| Compound | Space group | System | Functional | Average volume per atom [Å³ per atom] | lab value |
|---|---|---|---|---|---|
| monoclinic As2Mo | C2/m | (001) biaxial strain, ε = +1.2% | PET-OMAD-S (machine-learned potential) | 16.8 | unstrained As2Mo (C2): volume 16.77 Å³/atom (diffraction) |